Computed values

orthorhombic tin(II) sulfide [Pnma], +3% equibiaxial strain in (100) by HSE06 (remark: doubtful: the result may owe much to the strain of another method's geometry) -> calculated smallest direct gap 1.819 eV [measured: unstrained SnS (orthorhombic, Pnma): smallest direct gap 1.3 eV (approximate)]
PtSSe [Pmn21] by HSE06 -> calculated smallest direct gap 1.439 eV
SrCu2O2 [I4_1/amd], +2% uniaxial strain parallel to [001] by HSE06 -> calculated smallest direct gap 3.138 eV [measured: unstrained SrCu2O2 (tetragonal, I41/amd): optical gap 3.3 eV (direct, approximate)]
MgCd5S2Te4 [P3m1], at 6 GPa by GW (G₀W₀@r2SCAN) -> calculated smallest direct gap 1.260 eV
cuprous nitride [Pm-3m], +2.4% equibiaxial strain in (110) by HISS -> calculated smallest direct gap 1.917 eV, energy relative to the unstrained cell 8.258 meV/atom, mean in-plane stress, positive in tension 3.901 GPa [measured: Cu3N (Pm-3m): smallest direct gap 2.22 eV (film, deposited at N2 flow ratio 0.7, 5.0 Pa, Tauc plot)]
Ba6Se3TeS2 [C2/m], -2% equibiaxial strain in (001) by B3LYP -> calculated smallest direct gap 3.035 eV
ScInN2 [Amm2] by PBE0 -> calculated smallest direct gap 2.901 eV
ScAlPAs [P3m1] by HSE06 -> calculated smallest direct gap 2.446 eV
BaLa2SnO6 [R3], -3% uniaxial strain parallel to [0001] by HSE06 -> calculated smallest direct gap 5.133 eV
alpha-germanium(II) sulfide, +0.8% uniaxial strain parallel to [001] by HSE06 -> calculated smallest direct gap 1.799 eV [measured: unstrained GeS (Pnma): smallest direct gap 1.59 eV (single crystal, 295 K, photoreflectance)]
LuTiNO2 [I2_12_12_1], in the LaTiNO2 lattice by HISS -> calculated smallest direct gap 3.302 eV
InAl5Sb6 [P3m1], on the lattice of InGa5Sb6 by r2SCAN -> calculated smallest direct gap 1.021 eV
LaSc2Br3At6 [Cm] by r2SCAN -> calculated smallest direct gap 1.253 eV
CsK4H5 [C2/m], -1% equibiaxial strain in (001) by GW (G₀W₀@PBEsol) -> calculated smallest direct gap 5.090 eV
BaCaHf2O6 [Imm2], in the SrCaHf2O6 lattice by MS0 -> calculated smallest direct gap 4.676 eV
MgZnO2 [P4/mmm], +3% [110] uniaxial strain, lateral dimensions fixed by B3LYP -> calculated smallest direct gap 4.732 eV [measured: MgZnO2 (alloy, P63mc): band gap 4.5 eV (film)]